Calculated properties

Within r²SCAN-L, a neutral bismuth-on-cadmium antisite (site 2 of 2) in triclinic BiCdSb (P1, triclinic) (periodic cell with 36 atoms) is found to have a D(E) averaged from about 0.4 eV below to about 0.4 eV above EF of 0.414 states/eV per atom.

hexagonal Co₃Pd (P6₃/mmc, hexagonal) was studied in hybrid DFT (HSE06), where its net spin moment equals 1.56 μ_B/atom.

Within DFT-PBEsol, monoclinic ScTe₈Y₃ (C2, monoclinic) is found to have an E_form of -1.16 eV per atom.

The (111) surface of cubic Cl₆Cs₂Th (Fm-3m, cubic) (slab thickness = 18.5 Å) was studied in hybrid DFT (HSE06), where its surface formation energy equals 0.03 J m⁻².

A nanosheet of monoclinic Se₆Sn₂Te (C2/m, monoclinic) (1L) was studied in HSE06+D3, where its cleavage energy Ecl equals 0.21 J m⁻².

Within DFT (r2SCAN), the (11-20) surface of rhombohedral Cu₃Ni₂Ru₂ (R3m, rhombohedral) (slab thickness = 5.1 Å) (remark: doubtful: the cells may be in different spin or electronic states, so their differences needn't come from the stated change) is found to have a work function φ of 4.43 eV.

Tin replacing germanium in tetragonal germanium(IV) sulfide (GeS₂) (P4₂/nmc, tetragonal) (sublattice concentration 1/8) was studied in DFT (LDA) (remark: doubtful: it includes the strain energy of another functional's geometry), where its energy of substitution equals 0.05 eV.

The (11-20) surface of trigonal Au₂Ca₂PSb (P3m1, trigonal) (slab thickness = 4.4 Å) was studied in rev-vdW-DF2 (remark: doubtful: it includes the strain energy of another functional's geometry), where its surface formation energy equals 0.78 J m⁻².

monoclinic strontium metaniobate (SrNb₂O₆) (C2/m, monoclinic) was studied in MACE-MPA-0 (machine-learned potential), where its isotropic shear modulus μ (Hill approximation) equals 39.91 GPa, its Young's modulus (Voigt–Reuss–Hill average) equals 103.6 GPa, its frequency of the highest optical mode at Γ in the computed cell equals 794.3 cm⁻¹, its Hill-averaged Poisson ratio equals 0.297, its aggregate compressional wave velocity VP equals 5.569 km/s and its aggregate shear-wave velocity VS equals 2.991 km/s.

Mo2Re2S5TeSe2 (Pm) was studied in r²SCAN+rVV10+SOC (remark: doubtful: it includes the strain energy of another functional's geometry), where its E_mix (ref. Mo₂Re₂S₅Te₃ and Mo₂Re₂S₅Se₃, both Pm) equals 11.76 meV per atom.

The (11-20) surface of trigonal Co₄FeNi (P3m1, trigonal) (slab thickness = 3.7 Å) was studied in HSE12 (remark: doubtful: the run may have ended in a false, metastable or unconverged electronic or spin state), where its work function φ equals 4.02 eV.

Within RS-DDH, a neutral cesium vacancy in tetragonal CsKS (P4/nmm, tetragonal) (periodic cell with 24 atoms) (remark: doubtful: the result may have an error that comes from the set-up or the analysis) is found to have a calculated largest spacing between adjacent energy levels near the Fermi level of 3.587 eV.

The (11-20) surface of hexagonal SeTeTlY (P-6m2, hexagonal) (slab thickness = 10.5 Å) was studied in DFT (r2SCAN), where its calculated band-gap energy equals 1.67 eV.

Within MACE-MPA-0 (machine-learned potential), palladium replacing niobium in trigonal niobium(II) sulfide (NbS) (P-3m1, trigonal) (sublattice concentration 1/18) is found to have an energy of substitution of 1.15 eV.

The (110) surface of tetragonal CoRh₂Ru (P4/mmm, tetragonal) (slab thickness = 7.5 Å) was studied in DFT (r2SCAN), where its net spin moment equals 0.86 μ_B/atom.

A neutral indium vacancy (site 6 of 8) in monoclinic As₃In₈P₄Sb (Cm, monoclinic) (32-atom supercell, referenced to the pure elements) was studied in hybrid DFT (HSE06) (remark: doubtful: it includes the strain energy of another functional's geometry), where its formation enthalpy equals 4.48 eV.

In substituting for Sc in Sc2MnS4 (I41/amd) (1 in 8) was studied in DFT (LDA) (remark: not the ground state), where its net spin magnetization integrated over the cell equals 20 μ_B and its maximum spin magnetic moment on a single atom equals 4.323 μ_B.

Platinum replacing iridium in tetragonal IrMoO₆ (P4/mnc, tetragonal) (sublattice concentration 1/4) was studied in DFT-PBEsol (remark: doubtful), where its energy of substitution equals 2.12 eV.

Within DFT (r2SCAN), P substituting for N (site 3 of 3) in Ti5NbC3N3 (P3m1) (1 in 12) is found to have a D(E) averaged from about 0.4 eV below to about 0.4 eV above EF of 0.334 states/eV per atom.

Experimentally, SrTe (Fm-3m) has an electron affinity of 2.4 eV (temperature dependence of conductivity and thermionic emission). Within PBEsol+D3(BJ), the (10-10) surface of hexagonal strontium monotelluride (SrTe) (P6₃/mmc, hexagonal) (slab thickness = 11.9 Å) is found to have a conduction band minimum below the vacuum level of 3.30 eV.

Within hybrid DFT (HSE06), a neutral platinum vacancy in monoclinic Pd₂PtRu₃Si₃ (Pm, monoclinic) (36-atom supercell, referenced to the pure elements) (remark: doubtful: it includes the strain energy of another functional's geometry) is found to have a formation enthalpy of 2.04 eV.

Ba3SrO4 (Cmmm) was studied in TASK, where its hole effective mass mh* harmonically averaged over directions equals 0.974 mₑ.

rhombohedral Ga₂MgPd₄Sc (R-3m, rhombohedral) was studied in SevenNet-0 (machine-learned potential), where its atomic volume equals 16.0 Å3/atom.

A neutral zirconium-on-gallium antisite in tetragonal GaIrZr₄ (P4/mcc, tetragonal) (24-atom supercell, referenced to the pure elements) was studied in hybrid DFT (HSE06) (remark: doubtful: it includes the strain energy of another functional's geometry), where its formation enthalpy equals 2.13 eV.

Rb2CdPb (Cmcm) was studied in DFT-PBEsol, where its calculated gap between the highest occupied and lowest unoccupied levels equals 0.126 eV.

ZrMo2O8 (C2/c) was studied in B3PW91, where its calculated band-gap energy equals 4.65 eV.

Se substituting for N (site 2 of 3) in SrZnC2N4 (P21/m) (1 in 16) was studied in DFT (r2SCAN) (remark: doubtful: the cell isn't fully relaxed), where its calculated largest spacing between adjacent energy levels near the Fermi level equals 1.214 eV and its calculated gap between the highest occupied and lowest unoccupied levels equals 0.776 eV.

orthorhombic CaFe₂Si₂ (Fmmm, orthorhombic) was studied in AM05+U, where its D(E) averaged from about 0.4 eV below to about 0.4 eV above EF equals 0.913 states/eV per atom, its spin polarization ratio near the Fermi energy equals -35.89 % and its maximum spin magnetic moment on a single atom equals 0.680 μ_B.

The (010) surface of monoclinic CGe₄Sn (Cm, monoclinic) (slab thickness = 7.6 Å) was studied in DFT (r2SCAN), where its ionization energy equals 4.62 eV.

The (010) surface of monoclinic GeSi (P2₁/m, monoclinic) (7.8 Å thick hydrogen-passivated film) was studied in MS-B86bl, where its calculated smallest direct gap equals 1.505 eV.

The (100) surface of AlB2P2As (C2) (5.1 Å film) was studied in hybrid DFT (HSE06), where its calculated smallest direct gap equals 0.739 eV.

Antimony replacing tellurium in trigonal AlGaSTe (P3m1, trigonal) (sublattice concentration 1/9) was studied in r²SCAN+D3(BJ), where its energy of substitution equals 1.38 eV.